Calculated properties

According to HSE06, Nb2SnO6 (C2/c, no. 15) has a calculated Eg of 2.5 eV. Experimentally, it has a band gap of 2.3 eV.

According to PBEsol, Ca2Ga2O5 (Ima2, no. 46) (+1.2% uniaxial strain along [010]) has a calculated Eg of 2.2 eV.

At the M06-SX level, SnCdZnSe3 (Imm2, no. 44) shows a calculated Eg of 1.3 eV.

According to HSE06, SrO2 (Pnma) (at 10 GPa) has a calculated Eg of 5.9 eV.

According to r2SCAN, B6NP5 (Pmm2, no. 25) (+1.5% biaxial strain in the (001) plane) has a calculated Eg of 1.1 eV.

According to r2SCAN+SOC, B2 CoSi (-4.5% biaxial strain in the (001) plane) has a calculated Eg of 0.0 eV.

According to DD-r2SCANH, C14H8Te2 (P2_1/c, no. 14) has a calculated Eg of 3.6 eV.

At the PBEsol+DMFT level, FePtAl (P6_3/mmc, no. 194) shows a calculated Eg of 0.0 eV.

At the LDA level, AuCuIn2Pb4 (P3m1) shows a calculated Eg of 0.0 eV.

At the r2SCAN level, FrAg2CuTe2 (C2/m) (on the lattice of FrAg2CuSe2) shows a calculated Eg of 1.7 eV.

At the HSE06 level, Ag7Ge (Fm-3m, no. 225) (-0.5% biaxial strain in the (001) plane) shows a calculated Eg of 0.0 eV.

According to HSE06, FrNa2Ag3Sb2 (R-3m, no. 166) has a calculated Eg of 1.2 eV.

According to HISS, tetragonal CHN (I4mm) (at 0.5 GPa) has a calculated Eg of 9.0 eV.

According to HSEsol, ZrSe2 (P6_3mc, no. 186) has a calculated Eg of 1.1 eV. In experiments on ZrSe2 (1T, P-3m1), the band gap is 1.1 eV.

According to evGW0@r2SCAN, Sc2CF2 (R-3m) has a calculated Eg of 2.4 eV.

At the HSE06+D3 level, C14H8N2Se3 (Pca2_1, no. 29) shows a calculated Eg of 1.9 eV.

At the HSE06 level, FeP3O7 (C222_1, no. 20) (remark: not the ground state; doubtful) shows a calculated Eg of 0.0 eV.

At the HSE06+D3(BJ) level, HfSn2S2Se4 (P3m1) shows a calculated Eg of 1.3 eV.

According to OFR2, Sc2FeIn (P4/mmm, no. 123) has a calculated Eg of 0.0 eV.

At the M06-SX level, HfZrSi4C6 (Cm, no. 8) (+2% biaxial strain in the (001) plane) shows a calculated Eg of 1.4 eV.

According to SCAN, W2Co3Ni3 (R32, no. 155) (+2.25% biaxial strain in the (0001) plane) has a calculated Eg of 0.0 eV.

At the LDA level, NbNi4 (I4/m, no. 87) shows a calculated Eg of 0.0 eV.

At the MS-PBEl level, CrNiSn (F-43m, no. 216) (remark: not the ground state) shows a calculated Eg of 0.0 eV.

According to HSE06, Sr2HfNbSe6 (P4/mmm, no. 123) has a calculated Eg of 0.0 eV.

At the r2SCAN level, NbPt6Sn (P4/mmm) shows a calculated Eg of 0.0 eV.

According to SG4, C10H4Bi2S2 (P2_1/c, no. 14) (+2% biaxial strain in the (001) plane, other dimensions held) has a calculated Eg of 0.0 eV.

At the B3LYP level, sphalerite-type CdTe (+1.5% shear strain between [001] and [110]) shows a calculated Eg of 1.7 eV. Measurements on unstrained CdTe (zinc blende, F-43m) find a band gap of 1.5 eV.

At the HSE06 level, TaCr3Al2C2 (P3m1) shows a calculated Eg of 0.0 eV.

At the BLYP level, AuBiOS (Cmme, no. 67) shows a calculated Eg of 0.0 eV.

According to PBEsol+SOC, AlB2-type PuB2 (P6/mmm) (+3% uniaxial strain along [0001], other dimensions held) (remark: not the ground state) has a calculated Eg of 0.0 eV.

At the PBEsol level, Hf3NbO8 (Cmmm, no. 65) (+3% uniaxial strain along [010]) shows a calculated Eg of 0.0 eV.

According to HSE06+D3(BJ), In3Te4 (R-3m, no. 166) (+1.6% uniaxial strain along [1-100], other dimensions held) has a calculated Eg of 0.0 eV.